Relaxed structures from a DFT study of interstitial Cl in ZrSiO4 (I41/amd)

They can include metastable forms and reference structures, such as a clean host or a free molecule. Learned potentials proposed many of the starting structures, and made any amorphous part.

A periodic cell (ClO64Si16Zr16, charge +5), relaxed in DD-RSH-CAM with forces of up to 0.19 eV/Å left:
97
Lattice="6.6226 -6.6226 5.988 6.6226 6.6226 5.988 -6.6226 -6.6226 5.988" pbc="T T T"
O -1.214 -1.894 2.634
O 1.181 -1.701 2.608
Si 0.004 -1.722 3.719
Zr 3.385 1.56 3.853
O 3.253 -2.886 4.145
O 3.285 -0.478 4.163
O -0.061 -0.36 4.604
O 0.045 -2.851 4.865
Zr 0.014 -4.979 5.241
Si 3.264 -1.691 5.225
O -4.55 -5.143 5.626
O 4.603 -4.78 5.622
O 2.153 -5.04 5.681
O -2.112 -4.92 5.693
O 2.131 1.585 5.689
O 4.538 1.578 5.689
O 4.485 -1.72 6.282
O 2.079 -1.649 6.319
Si 3.383 -4.767 6.633
Zr 6.539 -1.6 6.568
Si -3.351 -5.061 6.688
Zr 6.634 4.741 6.715
Zr 0.025 -1.694 6.75
Si 3.328 1.562 6.761
O 6.892 -3.688 7.019
O -0.01 -6.178 7.116
O 6.615 2.752 7.129
O 0.003 -3.763 7.164
O 6.66 0.372 7.184
O 6.25 -6.187 7.348
O 3.839 -6.145 7.702
O -3.718 -3.739 7.692
O 3.347 0.387 7.838
O 3.316 2.767 7.834
O -3.303 -6.14 7.863
O 3.2 -3.782 7.856
Zr 3.257 -8.516 8.204
Zr -3.319 -8.285 8.219
Si -0.038 -4.987 8.206
Si 7.936 -3.66 8.207
Zr 3.291 -1.644 8.242
Si 6.639 1.581 8.258
Cl 5.283 -6.107 8.404
O -1.218 -8.265 8.598
O 1.212 -8.247 8.597
O 5.425 -1.684 8.592
O 7.837 -2.074 8.722
O -1.168 -1.644 8.655
O 1.221 -1.637 8.68
O 5.278 -4.796 9.029
O 1.166 -5.042 9.303
O -1.24 -4.942 9.285
O 5.435 1.624 9.338
O 7.853 1.634 9.319
O 7.902 -4.737 9.367
Si -0.011 -8.254 9.649
Zr 3.34 1.608 9.748
Zr 9.949 1.679 9.695
Si 6.521 -1.721 9.752
Si 0.028 -1.633 9.77
Zr 3.082 -4.847 9.886
O 3.339 -7.04 10.061
O 10.005 -2.896 10.09
O 3.347 -0.451 10.144
O 9.964 -0.463 10.127
O 3.246 -9.492 10.166
O 3.291 -2.846 10.18
O 0.001 -9.462 10.713
O -0.048 -7.055 10.748
O 0.028 -2.904 10.79
O 6.474 -2.924 10.813
O 6.674 -0.487 10.753
O -0.015 -0.454 10.885
Zr 0.045 -11.526 11.076
Si 3.295 -8.227 11.199
Zr -0.036 -4.997 11.228
Si 9.963 -1.703 11.193
Si 3.304 -1.622 11.246
Zr 6.694 -4.979 11.288
O 4.507 -4.96 11.586
O 2.082 -4.935 11.693
O 4.522 -8.261 12.289
O 2.101 -8.158 12.303
O 8.751 -1.705 12.281
O 11.151 -1.742 12.301
O 2.091 -1.639 12.309
O 4.51 -1.617 12.307
Si 3.354 -4.934 12.722
Zr 6.604 -1.661 12.701
O 6.636 -6.196 13.094
O 6.661 -3.78 13.121
O 3.344 -6.141 13.798
O 3.347 -3.743 13.794
Zr 3.472 -8.131 14.199
Si 6.644 -4.993 14.182
O 5.437 -4.998 15.256
O 7.848 -4.984 15.265

A periodic cell (ClO64Si16Zr16, charge -3), relaxed in DD-RSH-CAM:
97
Lattice="6.6226 -6.6226 5.988 6.6226 6.6226 5.988 -6.6226 -6.6226 5.988" pbc="T T T"
O -1.224 -1.708 2.691
O 1.195 -1.673 2.7
Si -0.009 -1.671 3.748
Zr 3.376 1.654 3.725
O 3.271 -2.866 4.209
O 3.289 -0.425 4.207
O -0.003 -2.866 4.844
O -0.036 -0.456 4.824
Zr -0.004 -4.971 5.245
Si 3.293 -1.649 5.248
O -4.362 -4.421 5.5
O 4.469 -4.904 5.612
O -2.061 -4.968 5.653
O 2.067 -4.97 5.688
O 2.085 1.663 5.677
O 4.513 1.656 5.677
O 2.087 -1.643 6.334
O 4.508 -1.64 6.324
Cl -4.813 -6.455 6.742
Si 3.309 -4.951 6.722
Si -3.29 -4.933 6.744
Zr -0.011 -1.653 6.743
Zr 6.624 -1.661 6.722
Si 3.298 1.655 6.743
Zr 6.612 4.968 6.744
O 0.023 -6.163 7.196
O 6.634 -3.751 7.201
O -0.013 -3.749 7.175
O 6.623 0.411 7.179
O 6.606 2.809 7.163
O 6.075 -6.157 7.266
O 3.288 -6.148 7.816
O -3.325 -3.704 7.835
O 3.318 -3.739 7.789
O 3.307 0.442 7.809
O 3.297 2.869 7.808
O -2.779 -6.006 7.987
Zr -3.309 -8.194 8.173
Zr 3.34 -8.249 8.214
Zr 3.304 -1.638 8.244
Si 6.62 1.627 8.246
Si 6.527 -4.987 8.254
Si 0.015 -4.945 8.261
O -1.154 -8.273 8.643
O -1.223 -1.648 8.643
O 1.248 -8.261 8.681
O 1.187 -1.678 8.661
O 7.822 -1.651 8.661
O 5.412 -1.636 8.662
O 7.788 -5.035 9.294
O 1.251 -4.936 9.303
O 5.412 1.642 9.316
O 7.825 1.638 9.32
O -1.118 -4.855 9.409
O 5.392 -4.861 9.405
Si 0.022 -8.244 9.737
Zr 3.314 -4.953 9.739
Si -0.027 -1.652 9.739
Si 6.615 -1.65 9.737
Zr 9.962 1.696 9.735
Zr 3.298 1.734 9.761
O 3.411 -9.384 10.065
O 3.403 -2.875 10.069
O 3.33 -7.014 10.171
O 9.907 -2.854 10.159
O 3.231 -0.477 10.181
O 9.905 -0.441 10.155
O -0.006 -9.42 10.831
O 0.004 -7.018 10.793
O -0.064 -2.867 10.795
O 6.632 -2.854 10.813
O -0.032 -0.448 10.787
O 6.615 -0.444 10.814
Si 3.321 -8.25 11.213
Zr 6.627 -4.962 11.232
Si 3.279 -1.739 11.22
Si 9.893 -1.646 11.229
Zr 0.073 -11.575 11.3
Zr 0.019 -4.926 11.262
O 2.118 -4.979 11.659
O 4.528 -4.947 11.686
O 2.11 -2.191 12.209
O 4.517 -8.28 12.298
O 2.103 -8.242 12.278
O 11.075 -1.661 12.311
O 4.515 -1.632 12.273
O 8.677 -1.641 12.296
Si 3.316 -4.957 12.752
Zr 6.604 -1.642 12.752
O 6.622 -6.179 13.142
O 6.628 -3.758 13.151
O 3.298 -6.199 13.786
O 3.362 -3.796 13.862
Zr 3.295 -8.268 14.227
Si 6.617 -4.972 14.226
O 5.401 -4.993 15.268
O 7.842 -4.978 15.267

A periodic cell (ClO64Si16Zr16, charge -3), relaxed in DD-RSH-CAM with forces of up to 0.16 eV/Å left:
97
Lattice="6.6226 -6.6226 5.988 6.6226 6.6226 5.988 -6.6226 -6.6226 5.988" pbc="T T T"
O -1.239 -1.691 2.703
O 1.179 -1.659 2.711
Zr 3.375 1.648 3.715
Si -0.015 -1.665 3.753
O 3.283 -2.869 4.219
O 3.301 -0.418 4.218
O -0.01 -2.866 4.85
O -0.046 -0.456 4.841
Zr -0.001 -4.971 5.25
Si 3.297 -1.645 5.254
O -4.348 -4.363 5.467
O -2.067 -4.974 5.644
O 4.489 -4.901 5.609
O 2.083 -4.969 5.684
O 2.082 1.66 5.68
O 4.518 1.65 5.679
O 2.087 -1.641 6.336
O 4.513 -1.639 6.33
Cl -4.834 -6.341 6.708
Si -3.298 -4.904 6.73
Si 3.321 -4.948 6.723
Zr -0.015 -1.655 6.744
Zr 6.626 -1.669 6.727
Si 3.3 1.654 6.738
Zr 6.566 4.919 6.755
O 0.029 -6.164 7.191
O 6.056 -6.121 7.236
O -0.016 -3.753 7.175
O 6.654 -3.754 7.191
O 6.629 0.383 7.194
O 6.635 2.766 7.154
O 3.284 -6.142 7.817
O -3.353 -3.683 7.822
O 3.328 -3.733 7.783
O 3.308 0.444 7.806
O 3.295 2.869 7.805
O -2.796 -5.966 7.97
Zr -3.292 -8.257 8.207
Zr 3.341 -8.242 8.212
Zr 3.303 -1.634 8.248
Si 6.632 1.606 8.25
Si 0.014 -4.95 8.26
Si 6.525 -4.982 8.255
O -1.127 -8.275 8.647
O -1.226 -1.657 8.639
O 1.267 -8.276 8.696
O 1.185 -1.676 8.664
O 5.414 -1.65 8.661
O 7.822 -1.659 8.666
O 7.781 -5.033 9.3
O 1.25 -4.94 9.301
O 5.421 1.644 9.316
O 7.83 1.622 9.333
O -1.117 -4.863 9.411
O 5.389 -4.859 9.401
Si 0.036 -8.268 9.744
Zr 3.312 -4.951 9.738
Si -0.032 -1.651 9.737
Si 6.615 -1.654 9.741
Zr 9.954 1.69 9.733
Zr 3.313 1.75 9.748
O 3.435 -9.373 10.054
O 3.401 -2.871 10.074
O 3.329 -7.006 10.176
O 9.904 -2.855 10.156
O 3.246 -0.469 10.172
O 9.897 -0.438 10.15
O -0.018 -9.465 10.828
O 0.015 -7.048 10.808
O -0.059 -2.868 10.79
O 6.626 -2.858 10.816
O -0.061 -0.425 10.762
O 6.613 -0.439 10.806
Si 3.323 -8.248 11.21
Zr 6.627 -4.964 11.235
Si 3.296 -1.727 11.219
Si 9.872 -1.646 11.224
Zr 0.053 -11.603 11.292
Zr 0.018 -4.934 11.26
O 2.117 -4.988 11.651
O 4.529 -4.949 11.689
O 2.131 -2.128 12.222
O 4.516 -8.284 12.299
O 2.098 -8.241 12.27
O 4.54 -1.627 12.259
O 8.651 -1.639 12.283
O 11.037 -1.65 12.315
Si 3.311 -4.976 12.747
Zr 6.598 -1.646 12.76
O 6.618 -6.182 13.158
O 6.636 -3.762 13.158
O 3.301 -6.216 13.783
O 3.342 -3.834 13.868
Zr 3.294 -8.27 14.225
Si 6.625 -4.972 14.235
O 5.421 -4.973 15.298
O 7.844 -4.987 15.286

A periodic cell (ClO64Si16Zr16, atomic moments summing to 0.9 μB), relaxed in r2SCAN with forces of up to 0.23 eV/Å left:
97
Lattice="6.6226 -6.6226 5.988 6.6226 6.6226 5.988 -6.6226 -6.6226 5.988" pbc="T T T"
O 1.229 -1.655 2.65
O -1.207 -1.645 2.654
Si 0.015 -1.645 3.724
Zr 3.314 1.693 3.732
O 3.311 -2.858 4.151
O 3.29 -0.408 4.161
O 0.002 -2.854 4.81
O 0.032 -0.421 4.791
Zr 0.022 -4.935 5.236
Si 3.299 -1.637 5.213
O -4.513 -4.971 5.646
O 4.552 -4.96 5.642
O 4.535 1.673 5.649
O -2.078 -4.939 5.664
O 2.115 -4.921 5.679
O 2.092 1.69 5.657
O 2.091 -1.643 6.303
O 4.523 -1.622 6.28
Si -3.303 -4.942 6.733
Si 3.352 -4.932 6.736
Zr -0.046 -1.592 6.707
Zr 6.61 -1.633 6.732
Si 3.317 1.698 6.714
Zr 6.634 4.994 6.716
O 0.008 -6.147 7.11
O 6.657 2.901 7.118
O 6.657 -6.171 7.155
O 0.057 -3.698 7.219
O 6.626 -3.731 7.158
O 6.62 0.468 7.154
O 3.355 -6.162 7.804
O -3.342 -6.129 7.838
O -3.32 -3.709 7.788
O 3.432 -3.714 7.801
O 3.32 0.477 7.782
O 3.324 2.903 7.793
Zr 3.302 -1.572 8.139
Zr 3.323 -8.266 8.214
Zr -3.291 -8.232 8.241
Si 0.01 -4.978 8.227
Si 6.654 -4.954 8.223
Si 6.637 1.696 8.217
O 1.041 -1.303 8.543
O -1.327 -1.578 8.622
O 5.391 -1.606 8.608
O 7.81 -1.635 8.644
O -1.206 -8.257 8.692
O 1.231 -8.252 8.663
O 1.197 -5.206 9.303
O -1.225 -4.957 9.283
O 5.443 -5.002 9.303
O 7.858 -4.922 9.303
O 5.411 1.702 9.284
O 7.853 1.706 9.295
Si 0.016 -8.26 9.74
Zr 3.395 -5.049 9.74
Si 6.59 -1.623 9.716
Si -0.125 -1.544 9.69
Zr 3.325 1.663 9.72
Zr 9.948 1.676 9.721
Cl 2.092 -2.924 9.928
O 3.304 -9.507 10.145
O 3.306 -7.09 10.123
O 3.372 -0.456 10.12
O 9.913 -2.844 10.154
O 9.91 -0.402 10.164
O 4.117 -2.946 10.59
O 0.022 -9.485 10.802
O -0.025 -7.059 10.833
O -0.237 -2.808 10.75
O 6.653 -2.834 10.801
O -0.019 -0.393 10.821
O 6.611 -0.395 10.771
Zr 0.013 -11.556 11.219
Si 3.293 -8.293 11.214
Zr -0.011 -4.979 11.209
Zr 6.628 -4.94 11.219
Si 9.936 -1.624 11.224
Si 3.462 -1.587 11.292
O 4.554 -5.192 11.667
O 2.105 -5.011 11.655
O 2.072 -8.26 12.278
O 4.509 -8.268 12.275
O 2.171 -1.613 12.31
O 8.726 -1.619 12.305
O 11.152 -1.614 12.305
O 4.59 -1.345 12.43
Si 3.333 -4.987 12.719
Zr 6.651 -1.612 12.741
O 6.609 -6.113 13.087
O 6.601 -3.699 13.143
O 3.384 -3.723 13.742
O 3.271 -6.168 13.829
Zr 3.254 -8.253 14.211
Si 6.63 -4.932 14.201
O 5.418 -4.959 15.28
O 7.856 -4.939 15.268

A periodic cell (ClO64Si16Zr16, charge -1), relaxed in DD-RSH-CAM with forces of up to 0.17 eV/Å left:
97
Lattice="6.6226 -6.6226 5.988 6.6226 6.6226 5.988 -6.6226 -6.6226 5.988" pbc="T T T"
O 1.226 -1.659 2.642
O -1.193 -1.652 2.659
Si 0.023 -1.656 3.727
Zr 3.305 1.673 3.74
O 3.317 -2.863 4.162
O 3.287 -0.439 4.168
O 0.017 -2.859 4.806
O 0.037 -0.443 4.798
Si 3.304 -1.655 5.239
Zr 0.016 -4.936 5.251
O -4.511 -4.967 5.64
O 4.551 -4.996 5.614
O -2.104 -4.95 5.649
O 2.135 -4.956 5.67
O 4.512 1.644 5.654
O 2.096 1.665 5.666
O 2.116 -1.673 6.34
O 4.524 -1.631 6.3
Si -3.311 -4.958 6.727
Si 3.372 -4.963 6.719
Zr -0.017 -1.562 6.742
Zr 6.629 -1.646 6.725
Si 3.309 1.676 6.732
Zr 6.605 4.967 6.699
O -0.066 -6.174 7.094
O 6.636 0.473 7.144
O 6.632 2.872 7.147
O 6.653 -6.169 7.15
O 0.044 -3.772 7.188
O 6.63 -3.753 7.152
O -3.333 -6.157 7.812
O 3.346 -6.157 7.807
O 3.519 -3.756 7.765
O -3.327 -3.746 7.796
O 3.342 0.473 7.811
O 3.318 2.887 7.799
Zr -3.302 -8.267 8.224
Zr 3.314 -8.244 8.234
Si -0.012 -5.028 8.229
Si 6.643 -4.966 8.222
Zr 3.366 -1.618 8.23
Si 6.632 1.674 8.23
O 0.961 -1.032 8.503
O -1.29 -1.693 8.648
O 5.462 -1.573 8.588
O 7.844 -1.649 8.642
O -1.212 -8.254 8.689
O 1.21 -8.263 8.664
O 1.138 -5.39 9.3
O 5.451 -5.007 9.312
O -1.232 -4.942 9.3
O 7.849 -4.943 9.298
O 5.421 1.675 9.302
O 7.841 1.673 9.305
Cl 1.726 -3.014 9.473
Si 0.004 -8.264 9.742
Zr 3.351 -4.94 9.734
Si -0.064 -1.573 9.707
Si 6.631 -1.63 9.714
Zr 3.313 1.668 9.717
Zr 9.944 1.661 9.722
O 3.315 -9.483 10.143
O 3.336 -7.065 10.136
O 3.326 -0.467 10.132
O 9.93 -0.44 10.145
O 9.906 -2.86 10.174
O 3.96 -2.867 10.28
O 0.015 -9.489 10.798
O 6.673 -2.831 10.795
O -0.014 -0.408 10.838
O 6.626 -0.417 10.773
O -0.052 -7.092 10.86
O -0.316 -2.763 10.882
Zr 0.015 -11.579 11.208
Si 3.316 -8.268 11.211
Zr -0.025 -4.98 11.219
Zr 6.602 -4.928 11.204
Si 3.448 -1.673 11.225
Si 9.928 -1.638 11.233
O 4.505 -5.031 11.635
O 2.094 -4.939 11.639
O 2.168 -1.73 12.243
O 2.102 -8.266 12.28
O 4.516 -8.264 12.289
O 8.716 -1.62 12.303
O 11.102 -1.59 12.346
O 4.559 -1.513 12.39
Si 3.305 -4.969 12.713
Zr 6.638 -1.63 12.73
O 6.507 -6.056 13.021
O 6.614 -3.694 13.148
O 3.285 -6.17 13.797
O 3.349 -3.757 13.786
Zr 3.3 -8.278 14.208
Si 6.618 -4.935 14.187
O 5.422 -4.969 15.273
O 7.837 -4.925 15.256

A periodic cell (ClO64Si16Zr16, charge +2, atomic moments summing to 0.9 μB), relaxed in r2SCAN:
97
Lattice="6.6226 -6.6226 5.988 6.6226 6.6226 5.988 -6.6226 -6.6226 5.988" pbc="T T T"
O 1.242 -1.822 2.645
O -1.2 -1.661 2.634
Si 0.018 -1.672 3.707
Zr 3.4 1.649 3.772
O 3.38 -2.89 4.186
O 3.29 -0.446 4.155
O -0.018 -2.873 4.806
O 0.02 -0.435 4.773
Zr -0.021 -4.955 5.225
Si 3.344 -1.656 5.238
O 4.516 -5.08 5.579
O -2.103 -4.957 5.645
O -4.542 -4.998 5.677
O 2.076 -4.915 5.702
O 2.112 1.63 5.721
O 4.556 1.645 5.668
O 2.112 -1.686 6.314
O 4.549 -1.568 6.337
Zr 6.708 -1.592 6.585
Si 3.337 -5.066 6.671
Si -3.305 -4.996 6.744
Zr -0.023 -1.67 6.687
Si 3.341 1.676 6.747
Zr 6.617 4.863 6.68
O 6.421 -6.276 6.911
O 6.372 -3.663 7.046
O 0.005 -6.191 7.13
O -0.011 -3.75 7.14
O 6.62 2.808 7.126
O 6.573 0.385 7.187
O 3.703 -3.736 7.691
O -3.156 -6.221 7.804
O 3.304 -6.16 7.843
O -3.317 -3.779 7.818
O 3.353 0.456 7.829
O 3.343 2.883 7.814
Zr -3.291 -8.31 8.22
Zr 3.336 -8.295 8.203
Cl 7.442 -5.795 8.216
Si 0.018 -4.973 8.2
Si 5.305 -3.66 8.219
Zr 3.171 -1.525 8.22
Si 6.618 1.626 8.239
O -1.202 -8.287 8.626
O 1.25 -8.27 8.618
O -1.238 -1.698 8.625
O 1.189 -1.705 8.613
O 7.806 -1.662 8.598
O 5.382 -2.058 8.745
O -1.165 -4.976 9.312
O 1.259 -4.93 9.254
O 7.838 1.64 9.307
O 5.396 1.659 9.3
O 5.308 -4.729 9.389
O 7.922 -4.762 9.534
Si 0.03 -8.289 9.671
Si -0.031 -1.694 9.694
Zr 9.931 1.643 9.706
Si 6.711 -1.692 9.768
Zr 3.316 1.669 9.752
Zr 3.238 -5.063 9.854
O 3.323 -9.517 10.134
O 3.214 -2.903 10.101
O 3.333 -0.466 10.126
O 9.896 -0.452 10.136
O 3.337 -7.096 10.158
O 9.956 -2.885 10.151
O 0.041 -9.494 10.747
O 0.053 -7.053 10.742
O 0.01 -0.467 10.722
O 6.559 -0.429 10.735
O -0.001 -2.912 10.771
O 6.718 -2.868 10.863
Zr -0.007 -11.622 11.156
Si 3.346 -8.323 11.214
Zr -0.005 -4.974 11.213
Si 3.3 -1.699 11.201
Si 9.931 -1.662 11.214
Zr 6.646 -4.97 11.268
O 2.074 -5.03 11.685
O 4.516 -5.017 11.678
O 2.119 -8.313 12.27
O 4.541 -8.303 12.293
O 4.534 -1.735 12.255
O 11.152 -1.683 12.278
O 2.09 -1.647 12.282
O 8.719 -1.629 12.29
Zr 6.624 -1.662 12.721
Si 3.311 -5.008 12.756
O 6.64 -6.217 13.142
O 6.634 -3.765 13.149
O 3.294 -6.229 13.808
O 3.309 -3.777 13.801
Zr 3.318 -8.316 14.225
Si 6.637 -4.992 14.207
O 5.41 -4.987 15.265
O 7.863 -4.997 15.273

A periodic cell (ClO64Si16Zr16, atomic moments summing to 0.9 μB), relaxed in r2SCAN with forces of up to 0.10 eV/Å left:
97
Lattice="6.6226 -6.6226 5.988 6.6226 6.6226 5.988 -6.6226 -6.6226 5.988" pbc="T T T"
O -1.239 -1.862 2.682
O 1.208 -1.698 2.675
Si -0.02 -1.676 3.738
Zr 3.304 1.683 3.725
O 3.284 -0.41 4.124
O 3.31 -2.842 4.16
O 0.042 -2.858 4.845
O -0.077 -0.414 4.763
Zr 0.053 -4.944 5.227
Si 3.296 -1.614 5.223
O -4.349 -4.602 5.547
O -1.985 -4.882 5.627
O 4.535 -4.907 5.612
O 2.083 1.652 5.646
O 2.118 -4.949 5.652
O 4.519 1.669 5.65
O 2.079 -1.601 6.3
O 4.522 -1.611 6.291
Si -3.186 -4.851 6.697
Si 3.338 -4.93 6.722
Zr -0.015 -1.636 6.726
Zr 6.608 -1.646 6.729
Si 3.297 1.667 6.721
Zr 6.544 4.887 6.745
Cl -5.392 -6.238 6.926
O 6.565 -3.767 7.128
O 6.627 2.845 7.128
O 0.016 -6.158 7.16
O 0.019 -3.714 7.173
O 6.629 0.426 7.15
O 5.827 -6.253 7.56
O -3.066 -6.117 7.757
O 3.292 -6.142 7.807
O -3.291 -3.703 7.832
O 3.31 -3.702 7.776
O 3.313 0.457 7.806
O 3.275 2.892 7.787
Zr -3.3 -8.291 8.215
Zr 3.308 -8.248 8.224
Si -0.004 -4.939 8.231
Zr 3.289 -1.622 8.23
Si 6.638 1.642 8.219
Si 6.478 -4.901 8.296
O -1.224 -8.265 8.643
O 7.823 -1.656 8.639
O -1.243 -1.645 8.636
O 1.219 -8.241 8.654
O 1.195 -1.609 8.671
O 5.388 -1.627 8.657
O -1.215 -4.927 9.315
O 1.209 -4.938 9.31
O 7.762 -4.93 9.322
O 5.424 1.668 9.28
O 7.86 1.672 9.284
O 5.342 -4.686 9.427
Si -0.006 -8.238 9.71
Zr 3.284 -4.922 9.745
Si -0.042 -1.624 9.728
Si 6.613 -1.631 9.726
Zr 3.356 1.721 9.705
Zr 9.943 1.678 9.727
O 3.328 -9.418 10.089
O 3.313 -2.834 10.101
O 3.333 -7.005 10.151
O 9.894 -2.86 10.151
O 3.254 -0.385 10.219
O 9.932 -0.42 10.152
O -0.011 -9.461 10.778
O -0.016 -7.033 10.789
O -0.043 -2.856 10.794
O 6.649 -2.822 10.828
O -0.119 -0.409 10.799
O 6.629 -0.399 10.782
Zr 0.005 -11.51 11.142
Si 3.304 -8.24 11.207
Zr -0.01 -4.957 11.21
Zr 6.603 -4.925 11.234
Si 3.305 -1.668 11.221
Si 9.904 -1.642 11.218
O 2.08 -4.939 11.657
O 4.518 -4.938 11.685
O 4.514 -8.275 12.288
O 2.075 -8.247 12.272
O 2.119 -1.902 12.296
O 11.115 -1.696 12.297
O 4.54 -1.649 12.278
O 8.698 -1.607 12.297
Si 3.296 -4.947 12.734
Zr 6.621 -1.62 12.712
O 6.619 -6.169 13.133
O 6.646 -3.72 13.146
O 3.289 -6.174 13.794
O 3.339 -3.748 13.83
Zr 3.296 -8.244 14.214
Si 6.633 -4.949 14.198
O 7.839 -4.958 15.29
O 5.41 -4.936 15.266

A periodic cell (ClO64Si16Zr16, atomic moments summing to 0.9 μB), relaxed in r2SCAN with forces of up to 0.10 eV/Å left:
97
Lattice="6.6226 -6.6226 5.988 6.6226 6.6226 5.988 -6.6226 -6.6226 5.988" pbc="T T T"
O 1.236 -1.654 2.667
O -1.204 -1.616 2.666
Si 0.013 -1.626 3.733
Zr 3.334 1.602 3.73
O 3.372 -2.879 4.115
O 3.33 -0.462 4.155
O -0.04 -2.837 4.812
O 0.048 -0.42 4.812
Zr -0.081 -4.888 5.248
Si 3.348 -1.682 5.225
O -2.122 -4.971 5.631
O 4.511 -4.908 5.631
O -4.542 -4.974 5.653
O 2.12 1.64 5.663
O 4.564 1.637 5.676
O 2.026 -4.171 6.063
O 4.576 -1.654 6.279
O 2.136 -1.636 6.31
Si -3.325 -4.983 6.722
Zr 0.031 -1.653 6.727
Zr 6.657 -1.633 6.733
Si 3.339 1.659 6.734
Zr 6.657 4.982 6.729
Si 3.377 -4.822 6.799
O 6.622 -6.167 7.142
O 6.634 2.899 7.14
O -0.043 -6.175 7.166
O -0.207 -3.728 7.173
O 6.651 -3.732 7.161
O 6.668 0.461 7.173
O -3.295 -6.205 7.787
O 3.348 -6.106 7.825
O -3.299 -3.768 7.784
O 3.34 0.446 7.813
O 3.351 2.871 7.819
O 3.592 -3.686 7.93
Zr -3.289 -8.287 8.23
Zr 3.339 -8.271 8.216
Si 6.648 -4.958 8.229
Si -0.02 -4.947 8.229
Zr 3.357 -1.628 8.248
Si 6.654 1.697 8.231
O 1.246 -8.25 8.615
O -1.14 -1.673 8.591
O 5.444 -1.657 8.604
O -1.187 -8.277 8.651
O 1.273 -1.677 8.654
O 7.893 -1.598 8.721
O -1.202 -5.01 9.337
O 5.456 -4.994 9.331
O 7.879 -4.973 9.285
O 1.241 -4.89 9.254
O 5.423 1.698 9.296
O 7.869 1.774 9.301
Zr 10.014 1.651 9.645
Si 0.041 -8.263 9.714
Zr 3.353 -4.947 9.737
Si 0.038 -1.648 9.71
Si 6.61 -1.649 9.724
Zr 3.322 1.666 9.713
O 10.299 -0.618 10.039
O 3.325 -9.486 10.141
O 3.309 -7.05 10.137
O 10.019 -2.982 10.118
O 3.34 -2.863 10.188
O 3.34 -0.424 10.161
O 0.045 -9.489 10.781
O 0.055 -7.047 10.792
O 0.003 -2.859 10.791
O 6.629 -2.884 10.781
O 6.377 -0.463 10.799
O 0.031 -0.42 10.776
Zr 0.01 -11.575 11.22
Si 3.323 -8.264 11.213
Zr 0.019 -4.952 11.217
Zr 6.658 -4.965 11.215
Si 10.05 -1.781 11.188
Si 3.332 -1.641 11.237
Cl 8.663 0.426 11.418
O 2.109 -4.964 11.636
O 4.558 -4.989 11.649
O 8.785 -1.901 12.248
O 2.113 -8.28 12.297
O 4.548 -8.243 12.278
O 4.53 -1.684 12.333
O 11.198 -1.676 12.323
O 2.104 -1.635 12.297
Si 3.329 -4.978 12.701
Zr 6.61 -1.667 12.706
O 6.66 -6.186 13.144
O 6.637 -3.743 13.134
O 3.32 -6.183 13.793
O 3.342 -3.755 13.77
Zr 3.377 -8.323 14.196
Si 6.663 -4.962 14.2
O 5.44 -4.957 15.269
O 7.868 -4.951 15.28

A periodic cell (ClO64Si16Zr16, charge -2, atomic moments summing to 0.7 μB), relaxed in r2SCAN:
97
Lattice="6.6226 -6.6226 5.988 6.6226 6.6226 5.988 -6.6226 -6.6226 5.988" pbc="T T T"
O -1.204 -1.624 2.677
O 1.233 -1.642 2.68
Si 0.012 -1.626 3.746
Zr 3.307 1.652 3.751
O 3.397 -2.844 4.118
O 3.315 -0.421 4.182
O -0.024 -2.831 4.822
O 0.023 -0.403 4.815
Zr -0.006 -4.949 5.246
Si 3.333 -1.665 5.226
O -4.552 -4.976 5.677
O 4.523 -4.993 5.692
O -2.124 -4.932 5.67
O 2.098 1.629 5.704
O 4.535 1.671 5.676
O 2.106 -4.397 5.758
O 4.555 -1.664 6.289
O 2.12 -1.634 6.311
Si -3.329 -4.967 6.746
Zr 0.029 -1.674 6.722
Zr 6.641 -1.646 6.748
Zr 6.64 4.983 6.741
Si 3.286 -4.873 6.753
Si 3.331 1.647 6.764
O -0.04 -6.175 7.179
O 6.63 -6.177 7.166
O -0.058 -3.743 7.168
O 6.643 -3.747 7.162
O 6.598 0.459 7.177
O 6.631 2.893 7.153
O -3.315 -6.188 7.813
O 3.227 -6.153 7.781
O -3.33 -3.75 7.815
O 3.342 0.403 7.809
O 3.43 -3.732 7.898
O 3.437 2.791 7.911
Zr -3.276 -8.301 8.239
Zr 3.324 -8.333 8.221
Si -0.021 -4.958 8.236
Si 6.627 -4.959 8.24
Zr 3.325 -1.657 8.241
Si 6.627 1.689 8.245
O -1.122 -1.769 8.569
O 5.4 -1.761 8.583
O -1.198 -8.247 8.671
O 1.242 -8.245 8.674
O 1.266 -1.676 8.672
O 7.821 -1.56 8.7
O -1.225 -4.965 9.327
O 5.415 -4.977 9.319
O 7.845 -4.962 9.314
O 1.209 -4.929 9.304
O 5.411 1.725 9.313
O 7.844 1.711 9.301
Si 0.017 -8.26 9.733
Zr 3.314 -4.972 9.733
Si 0.022 -1.663 9.716
Si 6.541 -1.618 9.728
Zr 3.342 1.639 9.759
Zr 9.951 1.608 9.778
O 10.497 -0.591 10.014
O 9.925 -2.909 10.139
O 3.304 -9.492 10.172
O 3.314 -7.046 10.163
O 3.334 -2.886 10.191
O 3.301 -0.451 10.169
O 6.064 -0.439 10.723
O 0.025 -9.486 10.803
O 0.015 -7.043 10.815
O -0.005 -2.867 10.804
O 6.66 -2.855 10.788
O 0.04 -0.431 10.776
Zr -0.004 -11.588 11.218
Si 3.311 -8.265 11.234
Zr -0.002 -4.953 11.235
Zr 6.633 -4.95 11.25
Si 9.979 -1.688 11.234
Cl 8.443 -0.153 11.233
Si 3.333 -1.664 11.254
O 2.088 -4.969 11.655
O 4.532 -4.982 11.665
O 2.092 -8.27 12.305
O 4.537 -8.257 12.296
O 2.089 -1.647 12.297
O 11.201 -1.633 12.33
O 4.513 -1.728 12.362
O 8.882 -2.205 12.454
Si 3.305 -4.972 12.735
Zr 6.683 -1.66 12.69
O 6.609 -3.772 13.143
O 6.628 -6.205 13.173
O 3.289 -6.196 13.795
O 3.294 -3.757 13.798
Zr 3.379 -8.279 14.247
Si 6.639 -4.971 14.228
O 7.873 -4.958 15.284
O 5.44 -4.942 15.313
